PBE0 run on β-Ag2Te finished: ΔEf = -0.17 eV atom⁻¹ [expt.: formation enthalpy = -37.22 kJ/mol (tabulated standard enthalpy of formation)]
BLYP run on L12 Pd3Lu finished: ΔEf = -0.92 eV atom⁻¹
r2SCAN run on CrB-type YSi finished: ΔEf = -0.90 eV atom⁻¹ [expt.: formation enthalpy = -135 kJ/mol (298 K)]
PET-OMATPES (a learned potential that was trained on r2SCAN), at its own relaxed structure and not DFT's run on Heusler GaNbNi2 finished: ΔEf = -0.33 eV atom⁻¹
PET-OMat (a learned potential that was trained on PBE), at its own relaxed structure and not DFT's run on luberoite (Pt5Se4) finished: ΔEf = -0.31 eV atom⁻¹ [expt.: formation enthalpy = -58 kcal/mol (298 K)]
PBEsol run on orthorhombic InLiS2 finished: ΔEf = -0.94 eV atom⁻¹
PBEsol run on Nb6K4O17 in Pna21, orthorhombic finished: ΔEf = -2.64 eV atom⁻¹
r2SCAN0 run on LuN in Fm-3m, cubic finished: ΔEf = -2.08 eV atom⁻¹ [expt.: formation enthalpy = -339 kJ/mol (rock salt)]
HSE06 run on Pt2B in P63/mmc, hexagonal finished: ΔEf = -0.27 eV atom⁻¹
optB88-vdW run on Li2BeF4 in R-3 finished: ΔEf = -3.32 eV atom⁻¹ [expt.: formation enthalpy = -544.18 kcal/mol (298 K)]
revPBE run on zinc-blende CdS in F-43m finished: ΔEf = -0.64 eV atom⁻¹ [expt.: formation enthalpy = -148 kJ/mol (give or take 0.022, at 298 K, by oxide melt solution calorimetry)]
vdW-DF3-opt2 run on β-AlK3F6 finished: ΔEf = -3.33 eV atom⁻¹ [expt.: AlK3F6 (tetragonal, I41/a): formation enthalpy = -3326.3 kJ/mol (298 K)]
HSE06+D3 run on Ti2InC in P63/mmc finished: ΔEf = -0.84 eV atom⁻¹
r2SCAN+rVV10 run on cotunnite-type SrH2 in Pnma, orthorhombic finished: ΔEf = -0.69 eV atom⁻¹ [expt.: formation enthalpy = -180 kJ/mol (at 298 K)]
BLYP run on β-K2SO4 finished: ΔEf = -1.83 eV atom⁻¹ [expt.: formation enthalpy = -1433 kJ/mol (298 K)]
PBE+D3 run on AlN in F-43m finished: ΔEf = -1.44 eV atom⁻¹ [expt.: AlN (hexagonal, P63mc): formation enthalpy = -318 kJ/mol (298 K)]
PBE run on EuKPSe4 in P21/m, monoclinic finished: ΔEf = -0.99 eV atom⁻¹
PBE0 run on Mn2ZnO4 in I41/amd, tetragonal finished: ΔEf = -1.87 eV atom⁻¹ [expt.: formation enthalpy = -1337 kJ/mol (hetaerolite, 298.15 K)]
B3LYP run on Ba3Ta2Se9 in P21/c (remark: it relaxed far from the starting structure) finished: ΔEf = -1.50 eV atom⁻¹
r2SCAN+rVV10, corrected for spin-orbit coupling run on RbYTe2O6 in Pnma, orthorhombic finished: ΔEf = -2.07 eV atom⁻¹
SCAN run on Ga5Ba4LiSe12 in P-421c, tetragonal finished: ΔEf = -1.38 eV atom⁻¹
r2SCAN+D3 run on NaBrO3 in P213, cubic finished: ΔEf = -0.65 eV atom⁻¹ [expt.: formation enthalpy = -334.1 kJ/mol (298.15 K, National Bureau of Standards evaluation of thermochemical measurements)]
r2SCAN run on ferroelectric NaNO2 finished: ΔEf = -0.94 eV atom⁻¹ [expt.: formation enthalpy = -359 kJ/mol, or -0.93 eV/atom (rhombic, 298 K)]
revPBE+D3 run on Cs2TlAgBr6 in Fm-3m finished: ΔEf = -1.04 eV atom⁻¹